Computed values

With HSEsol, we obtain for Ba₃NiO₄ (R-3c) (+2.4% uniaxial strain along [11-20]) a calculated VBM–CBM gap of 3.36 eV.

With WC, we obtain for HfZrRu2Sb2 (P-4m2) a calculated VBM–CBM gap of 0.00 eV.

Calculations on CaZnAsN (P4/nmm) with HSE06 yield a calculated VBM–CBM gap of 0.00 eV.

Calculations on Cs₂CaCd₂S₄ (C2/m) (+2.4% uniaxial strain along [100]) with HSE06 yield a calculated VBM–CBM gap of 3.00 eV.

Calculations on Na₂YScTe₄ (P2/m) with HSE06 yield a calculated VBM–CBM gap of 1.63 eV.

With HSE06, we obtain for Ge₂Si (I4₁/amd) a calculated VBM–CBM gap of 1.10 eV.

With r²SCAN, we obtain for K₃NaC₄N₄ (Fmm2) a calculated VBM–CBM gap of 5.62 eV.

With SOGGA, we obtain for TaNbSi3As (Cm) a calculated VBM–CBM gap of 0.00 eV.

Calculations on Zr4CdGa (I422) (-1% uniaxial strain along [110]) with HSEsol+SOC yield a calculated VBM–CBM gap of 0.00 eV.

Calculations on Mg₂CdZn₃O₆ (P3m1) (-1.6% biaxial strain in the (10-10) plane) with MS1 yield a calculated VBM–CBM gap of 1.70 eV.

With DD-RSH-CAM, we obtain for YTeBr (Pmmn) a calculated VBM–CBM gap of 2.53 eV.

Calculations on Sr₂CuO₃ (Immm) (+1% biaxial strain in the (010) plane) with rMS-RPBEl yield a calculated VBM–CBM gap of 0.00 eV. Experiment gives unstrained Sr2CuO3 (Immm) an optical gap of 1.5 eV (roughly, the absorption edge, at an unstated temperature).